r2SCAN run on monoclinic Ca3La3Al2GaSi3 [C2] finished: V/N = 27 Å3/atom
PBEsol run on monoclinic GaAl2B2N5 [Cm] finished: V/N = 9 Å3/atom
LDA run on Ge5SSe2Te2 [Cm] (remark: doubtful: it relaxed to a cell whose proportions differ from the given one's by over 8%) finished: V/N = 23 Å3/atom
PBEsol run on Ga4As3Bi [P-43m] finished: V/N = 25 Å3/atom
r2SCAN+D3(BJ)-ATM run on rhombohedral Zn2HfSnO6 [R3] finished: V/N = 11 Å3/atom
optPBE-vdW run on hexagonal SrGa2P2 [P63/mmc] finished: V/N = 23 Å3/atom
PBEsol run on rhombohedral RbCrF6 [R-3], -1.2% biaxial strain in the (0001) plane finished: V/N = 15 Å3/atom
rigid-ion Morse (force field) run on rock-salt BaO [Fm-3m], +0.5% biaxial strain in the (110) plane finished: V/N = 21 Å3/atom
PET-OMat-S (machine-learned potential) run on cubic Sr2Ru [Fm-3m] finished: V/N = 32 Å3/atom
SCAN+rVV10 run on cubic FrCs3At4 [Im-3m] finished: V/N = 51 Å3/atom
r2SCAN run on TiTaNi2Al4 [Pmm2] finished: V/N = 14 Å3/atom
LDA run on tetragonal Cs2TaOCl5 [I4mm] finished: V/N = 26 Å3/atom
HSE06 run on rhombohedral BeCdHg3S5 [R3m] finished: V/N = 23 Å3/atom
rVV10 run on zinc-blende CdS [F-43m] finished: V/N = 26 Å3/atom; vs lab value: volume = 24.81 Å³/atom (diffraction)
r2SCAN run on monoclinic SiO2 [P21/c], +1.5% biaxial strain in the (100) plane finished: V/N = 15 Å3/atom; vs lab value: unstrained SiO2 (P3221): volume = 13.03 Å³/atom (diffraction)
PBEsol run on InAlP2 [P-4m2] finished: V/N = 23 Å3/atom
r2SCAN run on cubic SnTaF6 [Fm-3m] finished: V/N = 21 Å3/atom
MACE-MPA-0 (machine-learned potential) run on triclinic K3RbSnGeAs4 [P1] finished: V/N = 34 Å3/atom
PET-MAD-S 1.6 (machine-learned potential) run on tetragonal InZr3 [I4/mmm] finished: V/N = 22 Å3/atom; vs lab value: InZr3 (Pm-3m): volume = 22.18 Å³/atom (diffraction)
PBEsol run on La2PdZnAs2O2 [P-4m2], -0.8% uniaxial strain along [100] finished: V/N = 18 Å3/atom
r2SCAN run on monoclinic Zr2W [C2/m] finished: V/N = 20 Å3/atom
HSE06 run on cubic SrMgIn2 [Fm-3m] finished: V/N = 28 Å3/atom
BEEF-vdW run on tetragonal Pt2Ge [I4/mmm] finished: V/N = 17 Å3/atom
PET-OMat-S (machine-learned potential) run on rhombohedral MgCdO2 [R3m], +3.6% biaxial strain in the (0001) plane finished: V/N = 15 Å3/atom